Calculated properties

crystal & symmetry & case & measured & theory & remark & result \\
\hline
RbZnCoF6 & Imma & - & - & PBE+U & - & volume 15.8 Å³/atom \\
Ag-Zn compound AgZn & R-3m & - & AgZn (Pm-3m): volume = 15.72 Å³/atom (diffraction) & LDA & - & volume 14.6 Å³/atom \\
Au-Cu-Sn compound AuCu$_3$Sn$_4$ & P2/m & +1.5% (001) biaxial strain & - & MACE-MPA-0 (machine-learned potential) & - & volume 20.8 Å³/atom \\
Ti-Fe-Al compound Ti$_8$Fe$_7$Al$_{15}$ & Imm2 & - & - & PBE & - & largest spin moment on one atom 1.060 μB \\
Ta-W-Co compound TaWCo$_6$ & P4/mmm & - & - & r²SCAN & - & lattice constant a 3.581 Å; lattice constant c 7.162 Å; density 12.99 g/cm³; mean distance to the nearest neighbour 2.510 Å; shortest distance from W to its first shell of neighbours 2.502 Å; longest distance from W to its first shell of neighbours 2.532 Å \\
CrOsO6 & P4/mbm & - & - & PBEsol & - & volume 11.9 Å³/atom \\
SnC & P63mc & +4.5% shear strain between [1-100] and [11-20] & - & PBEsol & - & electron effective mass 0.08 m_e \\
4H-Si & - & - & Si (diamond, Fd-3m): Debye temperature = 658 K (below 4 K) & PBE & - & elastic Debye temperature 640.2 K \\
delta-WN & - & - & volume = 10.23 Å³/atom (diffraction) & PBE & - & volume 10.3 Å³/atom \\
Bi$_3$SbSeTe$_5$ & Cm & +2% (100) biaxial strain & - & GFN1-xTB (tight binding) & - & volume 29.8 Å³/atom \\
ZnHfO3 & R3c & -1% biaxial strain in the (11-20) plane & - & PBEsol & - & theoretical smallest direct gap 3.509 eV \\
ε-InSe & P-6m2 & - & highest zone-centre phonon = 226 cm⁻¹ (Raman scattering) & PBE+D3(BJ) & without LO-TO splitting & highest zone-center phonon 223 cm-1 \\
Fe$_3$SO$_6$ & R3 & under 5 GPa & - & PBEsol & - & volume 10.8 Å³/atom \\
barium zirconium oxide BaZrO$_3$ & I4/mcm & uniaxial strain ε = -1% along [001] & unstrained BaZrO3 (Pm-3m): volume = 14.73 Å³/atom (diffraction) & PBEsol & - & volume 14.6 Å³/atom \\
CoAl3 & Pm-3m & -1.5% uniaxial strain along [111] & - & MEAM (force field) & without LO-TO splitting & highest zone-center phonon 409 cm-1 \\
manganese ruthenium palladium nitride Mn$_6$RuPdN$_2$ & P4/mmm & - & - & PBEsol & doubtful: it includes the strain energy of another functional's geometry & formation energy -0.24 eV/atom \\
AlBNAs & P-6m2 & - & - & LDA & - & hole mass (harmonic mean over directions) 0.210 m_e; shear modulus (Hill average) 47.79 GPa; Young's modulus (Hill average) 119.5 GPa; elastic constant C11 406.3 GPa; elastic constant C12 139.3 GPa \\
layered hexagonal AlN & P6$_3$/mmc & +1.5% biaxial strain parallel to (10-10), zero out-of-plane strain & AlN (F-43m): highest zone-centre phonon = 646 cm⁻¹ (film, infrared spectroscopic ellipsometry) & r²SCAN & without LO-TO splitting & highest zone-center phonon 680 cm-1 \\
scandium gallium oxide ScGaO$_3$ & R3c & - & - & PBEsol & - & volume 10.6 Å³/atom \\
SSb2SeTe & - & ultrathin sheet, +3% equibiaxial in-plane strain & - & r2SCAN+D3(BJ) & doubtful & ionization potential 5.27 eV \\
titanium tungsten carbide TiWC & P3m1 & - & - & SevenNet-0 (machine-learned potential) & - & shear modulus (Hill average) 94.07 GPa; Young's modulus (Hill average) 247.6 GPa; elastic constant C11 376.2 GPa; elastic constant C12 142.5 GPa; elastic constant C13 146.9 GPa; elastic constant C33 392.4 GPa \\
zinc-blende SiGe & F-43m & - & - & PBE & - & shear modulus (Hill average) 55.32 GPa; Young's modulus (Hill average) 133.1 GPa; energy relative to the P3m1 structure -1.08 meV/atom; Poisson's ratio (Hill average) 0.203; Vickers hardness (empirical estimate) 8.353 GPa \\
Co4HfNbSi4 & Cmmm & - & - & r²SCAN & - & density of states within about 0.2 eV of the Fermi level 0.419 states/eV per atom \\
titanium tin sulfide TiSnS$_4$ & P-3m1 & - & - & PBE+D3(BJ) & - & density 3.995 g/cm³; mean distance to the nearest neighbour 2.497 Å; lattice constant a 3.531 Å; lattice constant c 11.35 Å; mean distance from the Ti site to its 6 nearest neighbours 2.449 Å \\